When AuSn (P63/mmc) is measured, the volume is 22.35 Å³/atom (diffraction). δ-AuSn was studied in DFT-PBE, where its V/N equals 23.9 Å³ per atom.